| formula | space group | system | theory | cell volume per atom [Å³/atom] | lab value |
|---|---|---|---|---|---|
| CrB-type CaSi | Cmcm, No. 63 | -2% [100] uniaxial strain | TPSS | 23 | unstrained CaSi (Cmcm): volume = 24.22 Å³/atom (diffraction) |
| Ti2Co | I4/mmm, No. 139 | - | OFR2 | 14 | Ti2Co (Fd-3m): volume = 12.70 Å³/atom (diffraction) |
| Mg6SSe2Te3 | Pm, No. 6 | - | r²SCAN | 29 | - |
| YAu2Si2 | I4/mmm | - | BEEF-vdW | 19 | - |